compound  symmetry  case  functional  result  observed
α-PbO2-type GeO₂  -  applied [001]–[010] shear of +1.8%  HSE06 hybrid DFT  computed minimum direct band gap 4.068 eV; strain energy E_s 1.287 meV per atom; tangential stress 2.520 GPa  unstrained GeO2 (rutile, P42/mnm): band gap 4.6 eV
Zn₄As₂IBr  I4̄, no. 82  -  DFT (PBEsol)  computed minimum direct band gap 1.146 eV  -
Ba₃Ti₂O₇  Fmm2, no. 42  under 2.5 GPa  HSE06 hybrid DFT  computed minimum direct band gap 3.604 eV  -
MgCdSe₂  P4/mmm, no. 123  -  HSEsol  computed minimum direct band gap 1.407 eV  -
wurtzite ZnTe  P63mc  +1.5% biaxial strain in the (10-10) plane  HSE06 hybrid DFT  computed minimum direct band gap 2.057 eV  ZnTe (P63mc): band gap 2.3 eV (nanostructure, micro-photoluminescence of single nanowires at room temperature)
NaSiH  P2₁/m, no. 11  -  OFR2  computed minimum direct band gap 0.497 eV  -
alpha-BeCl2  Ibam  -  HSE06+D3(BJ)  computed minimum direct band gap 8.073 eV  -
AlInSi2S6  Cm  +1.2% uniaxial strain along [100]  HSE06+D3(BJ)  computed minimum direct band gap 2.469 eV; strain energy E_s 0.398 meV per atom; uniaxial stress (+ tensile, − compressive) 0.512 GPa  -
BeZnSn2Sb3P  P1  -  HISS  computed minimum direct band gap 1.049 eV  -
Se  R3̄, no. 148  -  HSE06+D3(BJ)  computed minimum direct band gap 2.064 eV  Se (P3221): smallest direct gap 1.95 eV (at an unstated temperature)
RbLaAu₂Br₆  R3, no. 146  at the lattice parameters of RbLaIn₂Br₆  evGW@r²SCAN  computed minimum direct band gap 4.655 eV  -
LaY₃Pd₄O₁₀  Pm, no. 6  biaxial ε_∥ = -1.2%, (001) plane  r2SCAN meta-GGA  computed minimum direct band gap 1.712 eV  -
SrSnTe2  R-3m  -  HSE06 hybrid DFT  computed minimum direct band gap 1.680 eV  -
HfO₂  Pca2₁, no. 29  biaxial ε_∥ = -2%, (001) plane  HSE06 hybrid DFT  computed minimum direct band gap 6.141 eV  unstrained HfO2 (monoclinic, P21/c): smallest direct gap 5.61 eV (powder, 300 K, diffuse reflectance)
Na₂TlNbO₄  I4̄2m, no. 121  biaxial ε_∥ = -2%, (001) plane  PBEsol0  computed minimum direct band gap 5.310 eV  -
zinc-blende ZnO  -  uniaxial ε_[110] = -2.4%, ε_⊥ = 0  DD-RSH-CAM  computed minimum direct band gap 3.808 eV  unstrained ZnO (zinc blende, F-43m): band gap 3.27 eV